Calculated properties

Crystal; Space group; System; Functional; Remark; Result; measured
Sn3GeSe4; -; 2D sheet; HSE06@PBE; doubtful; E_vac − E_VBM 4.5 eV; -
Sb4SeTe5; C2/m; -; PET-MAD-S 1.6 (machine-learned potential); -; bulk modulus K 23 GPa; -
TiNbAl6; Cmmm; -; DFT (PBE); -; mean density of states in a window of roughly ±0.4 eV centred on EF 0.326 states/eV per atom; -
RbK5Cl6; C2/m; -; SevenNet-l3i5 (machine-learned potential); -; volume per atom 33 Å³ per atom; -
TiAu2; I4/mmm; -; DFT (PBEsol); -; "unit-cell edge length a 3.412 Å; unit-cell parameter c 8.458 Å"; a = 3.419, c = 8.514 Å (C11b)
Pt2Pd2GeSi3; Pm; -; DFT (PBEsol); -; "unit-cell edge length a 5.601 Å; cell parameter along the b axis 3.573 Å; unit-cell parameter c 6.015 Å"; -
(010) Mg4Se3Te surface; Cm; d_slab = 4.3 Å; DFT (PBEsol); -; E_vac − E_VBM 6.2 eV; -
PbSnSTe; R3m; neutral tin on the sulfur site (Sn_S), 28-atom supercell, elemental reference states; r2SCAN meta-GGA; doubtful: it includes the strain energy of another functional's geometry; formation enthalpy 2.0 eV; -
Cs2PtClF5; I4mm; -; DFT-LDA; -; E_form -2.4 eV per atom; -
(010) Zn5S3SeTe surface; Imm2; d_slab = 5.9 Å; HSEsol; -; E_vac − E_VBM 5.7 eV; -
(001) fcc Pt surface; -; d_slab = 7.9 Å; PBE+SOC; -; work function 5.6 eV; Pt (Fm-3m): work function = 5.3 eV (electrode metal)
(010) monoclinic NaOH surface; P21/m; d_slab = 6.7 Å; DFT (PBE); -; CBM depth below vacuum 1.4 eV; -
MoVS4; Pmmn; 2D sheet, layer count 1; PET-MAD-S 1.6 (machine-learned potential); doubtful: it includes the strain energy of another functional's geometry; E_form -1.0 eV per atom; -
(100) NbWO4 surface; P-421m; d_slab = 9.9 Å; DFT (PBEsol); doubtful; mean density of states in a window of roughly ±0.2 eV centred on EF 0.235 states/eV per atom; -
Ga4AlAs2Sb3; R3m; neutral Sb vacancy (next to 1 Al and 3 Ga), 30-atom cell, from the pure elements; r2SCAN meta-GGA; doubtful: it includes the strain energy of another functional's geometry; formation enthalpy 3.2 eV; -
orthorhombic ZnGeN2; Pna21; -; DFT-LDA; -; volume per atom 11 Å³ per atom; volume = 11.40 Å³/atom (diffraction)